## SrPt3Ga2 (P6/mmm, hexagonal)
SevenNet-0 (machine-learned potential) results
bulk modulus B: 132 GPa

## Pt5SSe9 (P3m1), neutral Se vacancy (site 7 of 9), 45-atom cell, from the pure elements
HSE06+D3(BJ) results
remark: doubtful: it includes the strain energy of another functional's geometry
formation enthalpy: 2.5 eV

## Au3TaSe2S2 (Cmm2, orthorhombic)
WC results
remark: doubtful: it includes the strain energy of another functional's geometry
E_form: -0.3 eV/atom

## Na2InBiI6 (R3, rhombohedral), neutral vacant Na site (site 2 of 2), cell size N_atoms = 40
DFT-r2SCAN results
mean outward relaxation of the nearest neighbours around the defect: 0.095 Å
maximum atomic displacement in the host lattice: 0.253 Å

## Fe2P (Pnma, orthorhombic)
DFT-HSE06 results
electronic density of states near the Fermi level (within about 0.4 eV): 0.163 states/eV per atom
electron spin polarization in an energy window around EF: -17.79 %
maximum local spin moment: 2.799 Bohr magnetons
experiment: Fe2P (P-62m): ordered moment = 1.7 μB (single crystal, for Fe, 77 K, polarized neutron diffraction at liquid-nitrogen temperature)

## Ta2Ru3Co3 (P4mm, tetragonal), Pt substitutional on Co (next to 4 Co, 4 Ru and 4 Ta), site fraction 1/12
r2SCAN+rVV10 results
substitutional energy: -1.3 eV

## Ba2Mg2ScBi4 (C2/m, monoclinic), (001) slab, thickness t = 21.6 Å
DFT-HSE06 results
remark: doubtful: it includes the strain energy of another functional's geometry
surface energy γ: 0.4 J m-2

## Co2Ge (Pnma), (100) surface, 4.9 Å film
DFT-PBEsol results
net magnetization: 0.7 μB per atom

## WAs2 (C2/m)
DFT-PBEsol results
volume: 17 Å³/atom

## ZnAl4As4Se (R3m, rhombohedral), (11-20) slab, thickness t = 4.0 Å
vdW-DF3-opt2 results
ionisation energy: 5.8 eV

## L12 CoPt3, Mo substitutional on Pt, site fraction 1/24
PBEsol+DMFT results
largest local d moment surviving at long times in the paramagnet: 1.575 Bohr magnetons
instantaneous d-shell moment (maximum over sites): 1.894 Bohr magnetons

## K5AuP2 (R-3m), (11-20) surface, 8.3 Å film
DFT-r2SCAN results
ionisation energy: 2.4 eV

## LuO2 (C2/m, monoclinic), (010) slab, thickness t = 5.3 Å
DFT-PBEsol results
ionisation energy: 3.9 eV

## TiMo2 (I4/mmm), (110) surface, 8.8 Å film
DFT-PBEsol results
WF: 4.6 eV

## Ga2Al2Te3Se3 (P1)
DFT-r2SCAN results
volume: 28 Å³/atom

## Yb2MnS4 (I4_1/amd, tetragonal), P substitutional on S, site fraction 1/16
DFT-PBEsol results
remark: 4f moments left out
electronic density of states near the Fermi level (within about 0.4 eV): 0.144 states/eV per atom
electron spin polarization in an energy window around EF: 92.92 %
total spin moment per cell: 19 Bohr magnetons
maximum local spin moment: 4.194 Bohr magnetons

## ordered Ge0.5Si5.5C (R3m, rhombohedral), P substitutional on C (site 1 of 2), site fraction 1/6
GFN1-xTB (tight binding) results
electronic density of states near the Fermi level (within about 0.4 eV): 0.174 states/eV per atom

## Cs2Cu3HfF12 (R-3m, rhombohedral), neutral interstitial Cs, cell size N_atoms = 36
DFT-PBEsol results
remark: not the ground state
total spin moment per cell: 5 Bohr magnetons
maximum local spin moment: 0.652 Bohr magnetons

## CaRhGa3 (I4mm), (100) surface, 12.6 Å film
DFT-PBEsol results
remark: doubtful: the cell's symmetry or starting geometry may have kept it from a lower structure
electronic density of states near the Fermi level (within about 0.2 eV): 0.572 states/eV per atom

## IrCo2Ga (F-43m), (110) surface, 6.2 Å film
vdW-DF results
electronic density of states near the Fermi level (within about 0.2 eV): 1.386 states/eV per atom
electron spin polarization in an energy window around EF: -69.63 %
maximum local spin moment: 1.860 Bohr magnetons

## KO2Cl (Cmcm, orthorhombic), P substitutional on O, doped with 6.25% phosphorus
DFT-r2SCAN results
total spin moment per cell: 1 Bohr magnetons
maximum local spin moment: 0.303 Bohr magnetons

## Ti2WGe2 (P4/mbm, tetragonal), (101) slab, thickness t = 12.3 Å
DFT-r2SCAN results
surface energy γ: 2.2 J m-2

## Co7PdMn4Ga4 (Immm, orthorhombic), small pair separation
PET-OMat-S (machine-learned potential) results
defect–defect interaction energy (negative if attractive): -0.152 eV

## PtPd3Bi8 (R-3, rhombohedral), (0001) slab, thickness t = 7.8 Å
DFT-HSE06 results
WF: 4.1 eV